Simulation summary

HSE06 hybrid DFT gives a hydrogen-for-oxygen substitution (H_{O}) in columbite TiO2 (sublattice concentration 1/32) a calculated largest E_g near the Fermi energy of 3.536 eV, a calculated highest occupied to lowest unoccupied eigenvalue gap of 0.439 eV, a total spin magnetic moment of the cell of 1 μB and a max. atomic spin moment m_s of 0.606 μB. When TiO2 (Pbcn) is measured, the band gap is 3.18 eV (powder, nanostructure, valence-loss EELS and UV-VIS diffuse reflectance).